Simulation summary

2H-tantalum disulfide (space group P63/mmc), spin-unpolarized | r2SCAN+rVV10 | E_f: -1.20 eV per atom [expt.: TaS2 (P63/mmc): formation enthalpy = -354 kJ/mol (powder, Kubaschewski's thermochemical tables)]
hexagonal Sc3Mo2Si3 (space group P63/mcm) | r²SCAN | cell volume per atom: 16.8 Å3/atom
Cu7AuP8N16 (space group I-4) | B3LYP | magnetization M: 0.00 Bohr magnetons per atom
orthorhombic strontium zirconate(100) surface (space group Pnma) | GGA-PBEsol | surface energy σ: 1.24 J/m2
hexagonal Zr2RuAl3(20-21) surface (space group P63/mmc) | r²SCAN | surface energy σ: 1.88 J/m2
monoclinic Y2MoO6 (space group C2/c), interstitial Ta atom (Ta(i)) | r2SCAN, against HSE06's band edges | position of the defect's donor level below E_CBM: 0.62 eV | depth of the deepest CTL from the closest band edge: 1.59 eV
BiAlSe3 (space group Ama2) | HSE06+D3 | magnetization M: 0.00 Bohr magnetons per atom
monoclinic Mg2Ag5Ga3 (space group C2/c) | r²SCAN | magnetization M: 0.00 Bohr magnetons per atom
triclinic BaSr11Co6Si12O42 (space group P1) | r2SCAN+U | shear modulus: 43 GPa | elastic modulus: 111 GPa
rhombohedral Mg4Ni5Sb4 (space group R3m) | GGA-PBEsol | shear modulus: 49 GPa | elastic modulus: 127 GPa
monoclinic MoAs2O7 (space group P21/c) | r2SCAN+U+rVV10 | magnetization M: 0.00 Bohr magnetons per atom
cubic TiV2O7 (space group Pa-3) | r²SCAN (remark: no self-trapped carrier was found) | self-trapping energy EST for electrons: 0.00 eV
orthorhombic HfGa (space group Pbcm), compare: structure | GGA-PBEsol | volume V from the PBE functional revised for solids (PBEsol): 17.91 Å3/atom | PBEsol formation energy: -0.558 eV per atom [expt.: volume = 18.35 Å³/atom (diffraction)]
orthorhombic Y2Ni2Al(001) surface (space group Immm), spin-unpolarized | r²SCAN | work function: 2.38 eV
monoclinic Ga5As3Te3 (space group Cm) | r2SCAN+rVV10 | K0: 52 GPa
Cs3Hg4 (space group C2/m), (310) surface | r2SCAN+rVV10 | work function: 1.96 eV
ZrMoSi (space group Pnma) | r²SCAN | elongation of the equilibrium crystal shape: 1.01 | particle flatness (Wulff model): 1.03 | Wulff area ratio A_{hkl}/A_total for the dominant form: 31.2 % | area-averaged γ of the equilibrium crystal shape (ECS): 2.37 J/m2 | formation energy ΔEf for a 5 nm crystallite: -0.446 eV per atom | degree of sphericity of the equilibrium crystal habit: 0.95
monoclinic Ba2ZnSi2O7 (space group C2/c) | r²SCAN | E_f: -3.00 eV per atom
hexagonal Ti6ZnGa (space group P-6m2) | r²SCAN | K0: 111 GPa
monoclinic HfZr4O (space group C2/c) | r2SCAN+rVV10 | cell volume per atom: 19.6 Å3/atom
La2OS2 (space group P21/c), (001) surface | r²SCAN | surface energy σ: 0.78 J/m2
HgCrTeO6 (space group C2/c) | r2SCAN+rVV10 | cell volume per atom: 12.6 Å3/atom
monoclinic SrSI (space group C2/m) | G₀W₀@r2SCAN (with r2SCAN's spin-orbit coupling added) | calculated min. direct gap (G0W0, incl. SOC): 4.75 eV | calculated difference between the direct and fundamental band gaps (G0W0+SOC): 0.03 eV
rhombohedral Ca3Lu4O9 (space group R3) | HSE06 | calculated band-gap energy: 5.42 eV
La7BiTa8O8N16 (space group Fmm2) | HSE06 | E_f: -1.90 eV per atom
Ba4Nb2O9 (space group P63/m), interstitial Cu | r²SCAN | binding energy for single-Cu insertion: -3.05 eV | ΔV on adding one Cu atom: 8.9 Å^3 | total magnetic moment of the cell with one extra Cu atom relative to the pristine cell: 1 Bohr magnetons
orthorhombic YNiSi2(110) surface (space group Cmcm), spin-unpolarized | r²SCAN | work function: 3.25 eV
orthorhombic ZrTiNbN4 (space group Amm2) | r²SCAN | cell volume per atom: 10.8 Å3/atom
monoclinic Cs2GeSe3(11-1) surface (space group C2/m) | the study of adsorption in HSE06 (starting from r2SCAN+rVV10's structures) | ΔE_H* (HSE06): 1.02 eV
cubic Cd12Zn3GeSe16 (space group I-43m) | HSE06 | calculated band-gap energy: 1.26 eV
orthorhombic Cu2CdSiSe3S (space group Pmn21) | HSE06 | calculated smallest direct band-gap energy Eg,dir: 1.83 eV | calculated E_gap with SO coupling: 1.80 eV
triclinic Ca7AuNb8F48 (space group P-1) | r²SCAN (remark: the magnetic order is undecided) | maximum local magnetic moment: 0.46 Bohr magnetons | saturation magnetisation μ_0M_s: 0.07 T | absolute spin polarisation at the Fermi level: 100 % | energetic preference for ferromagnetism over the lowest-lying alternative ordering: 1 meV per magnetic atom